DFT results

caesium auride (CsAu) (P6_3/mmc) / DFT-r2SCAN / computed band gap 0.1 eV; vs experimental value: CsAu (Pm-3m): optical gap = 2.6 eV (optical absorption)
SrBeAs2 (Imm2) / DFT-HSE06 / computed band gap 0.5 eV